{"formula": "Rb₂PoCl₆", "sg": "Fm3̄m", "xc": "r2SCAN+rVV10", "energy separation between the two highest valence bands [eV]": 0.47}
{"formula": "ZrNi₄Ag", "sg": "F4̄3m", "xc": "DFT-r2SCAN", "theoretical bandgap [eV]": 0.0}
{"formula": "Ba₂NiTeO₆", "sg": "Fm3̄m", "experiment": "Ba2NiTeO6 (12-layer polytype, R-3m): bulk modulus = 102 GPa (powder, synchrotron XRD in diamond anvil cell)", "xc": "r2SCAN+U", "pressure derivative of the band gap [meV/GPa]": 59.4, "theoretical V(dE_g/dV) [eV]": -7.98, "theoretical direct band gap deformation potential ∂Eg,dir/∂ln V [eV]": -7.98, "d ln M/d ln V": 0.01, "K [GPa]": 134}
{"formula": "HfRuPtCu", "sg": "Pmmm", "xc": "DFT-r2SCAN", "average Hf Bader charge [e]": 1.75, "average Ru Bader charge [e]": -0.57, "average Pt Bader charge [e]": -1.15, "average Cu Bader charge [e]": -0.03}
{"formula": "CaAgZnAl", "sg": "F4̄3m", "xc": "DFT-r2SCAN", "formation enthalpy [eV atom⁻¹]": -0.2}
{"formula": "TbAgSn", "sg": "P6₃mc", "xc": "DFT-r2SCAN", "bulk modulus K [GPa]": 79}
{"formula": "Rh₂Ti₄S₉", "sg": "P3̄c1", "xc": "DFT-r2SCAN", "average imaginary part of the interband relative permittivity (800–2500 nm)": 28}
{"formula": "HfZrCu₄Al₂", "sg": "P6̄m2", "xc": "DFT-r2SCAN", "average imaginary part of the interband relative permittivity (800–2500 nm)": 19}